| crystal | space group | system | functional | remark | result | expt. |
|---|---|---|---|---|---|---|
| rutile TiO2 (101) | P42/mnm | 7.5 Å thick | DFT (PBE) | - | ionization potential 6.48 eV | TiO2 (P42/mnm): ionisation energy = 7.57 eV (single crystal, (001) face, UPS work function plus XPS valence-band edge) |
| 4H-Ge | P63/mmc | (0001) surface, 13.1 Å film, hydrogen-capped | DFT (PBE) | doubtful: it includes the strain energy of another functional's geometry | surface energy γ relative to the bulk crystal and gas-phase H2 0.240 J/m2 | - |
| Na2TaNbO6 | R3 | - | revPBE | doubtful | harmonic mean of the directional hole effective masses 2.708 m_0 | - |
| Cu2Al3 (10-10) | P-3m1 | 7.2 Å thick | DFT-LDA | - | DOS within ~0.2 eV of E_F 0.411 states/eV per atom | - |
| rock-salt PbS | Fm-3m | (001) surface, 5.9 Å film | DFT (PBE) | - | ionization potential 4.26 eV | PbS (Fm-3m): ionisation energy = 5 eV (photoemission threshold) |
| Na5NiSO2 | P4/mmm | neutral N interstitial, 36-atom cell | DFT (PBEsol) | - | net μ_spin per cell 6.098 μB; maximum site-projected spin moment 1.057 μB | - |
| Bi-I (11-20) | - | 11.5 Å thick | WC | doubtful | DOS within ~0.2 eV of E_F 0.112 states/eV per atom | - |
| Ga2TeSe | R3m | two-dimensional (2D) nanosheet, 2-layer stack | DFT-LDA | doubtful | ionization potential 4.95 eV | - |
| AlNbO4 (010) | Cmmm | 9.7 Å thick | DFT (PBE) | - | ionization potential 6.98 eV | - |
| Ba2SrPbO | P4/mmm | - | DFT (PBEsol) | doubtful: the cell and its end members may not have kept one structure | energy relative to the composition-weighted average of Ba3PbO and Sr3PbO in their Pm-3m forms 18.72 meV per atom | - |
| CoNi2Si6 | Immm | - | DFT (r2SCAN) | - | DOS within ~0.4 eV of E_F 0.139 states/eV per atom | - |
| MoReS4 | Pm | two-dimensional (2D) nanosheet, 1 monolayer | r2SCAN+D3(BJ) | - | work function 4.56 eV | - |
| BaCaTi2O6 | P4/mmm | - | B3LYP | - | theoretical band gap E_g 3.59 eV | - |
| YAlO3 (11-20) | R-3c | 5.3 Å thick | DFT (PBEsol) | - | ionization potential 6.38 eV | - |
| TaNbSb2 (100) | Imm2 | 3.7 Å thick | DFT-LDA | - | Fermi-level density of states 1.444 states/eV per atom | - |
| Mg2SnO4 (100) | Pbam | 10.4 Å thick | PBE+D3 | - | theoretical band gap E_g 1.72 eV | - |
| Ba2SrCaTi4O12 | Imm2 | - | MACE-MPA-0 (machine-learned potential) | - | ΔE_f -3.25 eV per atom | - |
| Zr6MnTe2 | P-62m | - | DFT (PBE) | - | volume 21.4 Å3/atom | - |
| BaTeS2 | P-421m | - | DFT (PBEsol) | doubtful | electron band mass 0.80 m_0 | - |
| breithauptite (NiSb) | - | tin incorporated on the antimony sublattice (SnSb), substitution level 1/16 | vdW-DF-cx | - | DOS within ~0.4 eV of E_F 0.523 states/eV per atom | - |
| Si4C3Ge | Amm2 | boron incorporated on the carbon sublattice (BC) (site 1 of 2), doped with 16.7% boron | DFT (r2SCAN) | - | DOS within ~0.4 eV of E_F 0.087 states/eV per atom | - |
| WO3 | P4/nmm | - | DFT (PBEsol) | doubtful | electron band mass 0.24 m_0 | WO3 (P21/c): electron mass = 0.9 m_e (298 K, approximate value) |
| In2AlGaSe2Te2 | Pm | two-dimensional (2D) nanosheet, 1 monolayer | PBE+D3(BJ) | - | electron band mass 0.19 m_0 | - |
| rock-salt AgI | - | sulfur incorporated on the iodine sublattice (SI), doped with 12.5% sulfur | DFT (PBEsol) | - | average of the 6 shortest interatomic distances from the doping site 2.563 angstrom; volume change per atom -3.147 % | - |